First-principles data

As measured, InPS4 (I-4) has a band gap of 3.44 eV. Within G₀W₀@r2SCAN, plus r2SCAN's shift by spin-orbit coupling, InPS$_{4}$ in I$\bar{4}$ (with r2SCAN cell and atomic positions) is found to have a computed smallest direct gap of 4.13 eV.